compound & symmetry & case & measured & functional & calculated smallest direct gap [eV] \\
\hline
trigonal ZrHf$_2$SSe$_5$ & No. 156 & - & - & HSE06@PBE & 2.157 \\
Li3Sb & Fm-3m & on the lattice of Li3Bi & Li3Sb (Fm-3m): smallest direct gap 3.1 eV (film, optical) & GW (G0W0@PBE) & 2.775 \\
monoclinic NaLi$_7$O$_4$ & No. 8 & +1% biaxial strain in the (010) plane & - & HSE06@PBE & 5.889 \\
monoclinic HfPtS$_4$ & No. 10 & +1.2% biaxial strain in the (100) plane & - & LAK & 1.402 \\